[DFT (r2SCAN)] RuIrO₄ (P2₁/c), -4.5% biaxial strain in the (001) plane: volume per atom = 9.2 Å³/atom
[DFT (PBEsol)] Nb4AlC3 (P63/mmc): volume per atom = 12.7 Å³/atom
[DFT (PBE)] Sr2PbHf3O9 (P4/mmm), at 4 GPa: volume per atom = 13.9 Å³/atom
[MACE-MPA-0 (machine-learned potential)] Ta₂Co₃Ag (R3̄m): volume per atom = 13.9 Å³/atom
[DFT (r2SCAN)] LaTiO₂S (P4/mmm): volume per atom = 15.2 Å³/atom
[DFT (PBE)] Cu₄BN₂Cl (P4/mmm): volume per atom = 12.6 Å³/atom
[PET-MAD-S 1.6 (machine-learned potential)] CoNi₃Si₈ (Pmmm), -2% biaxial strain in the (001) plane: volume per atom = 12.4 Å³/atom
[PET-MAD-S 1.6 (machine-learned potential)] Ba₂ZnN₂ (I4/mmm): volume per atom = 22.4 Å³/atom; vs measured: volume 22.51 Å³/atom (diffraction)
[MACE-MPA-0 (machine-learned potential)] TiNbRuAl (F4̄3m), at 10 GPa: volume per atom = 15.2 Å³/atom
[WC] GaAl₄P₅ (Imm2), at 1.5 GPa: volume per atom = 20.2 Å³/atom
[MACE-MPA-0 (machine-learned potential)] Au₇Zn (P2/m), -1.5% uniaxial strain along [010]: volume per atom = 17.7 Å³/atom
[DFT (PBEsol)] MgGd₂Ge₂ (P4/mbm), -0.5% biaxial strain in the (100) plane: volume per atom = 22.1 Å³/atom; vs measured: unstrained MgGd2Ge2 (P4/mbm): volume 22.77 Å³/atom (diffraction)
[Tersoff (force field)] CSi₇ (Cm), +0.75% biaxial strain in the (001) plane: volume per atom = 17.2 Å³/atom
[CHGNet 0.3.0 (machine-learned potential)] boron nitride (F4̄3m), +1.5% biaxial strain in the (111) plane: volume per atom = 6.1 Å³/atom; vs measured: unstrained BN (F-43m): volume 5.91 Å³/atom (diffraction)
[DFT (PBE)] zirconium nitride (P6₃/mmc), +0.75% biaxial strain in the (10-10) plane: volume per atom = 12.3 Å³/atom; vs measured: unstrained ZrN (Fm-3m): volume 11.99 Å³/atom (diffraction)
[PBE+D3(BJ)] 2H-tin disulfide, -0.8% biaxial strain in the (0001) plane: volume per atom = 22.3 Å³/atom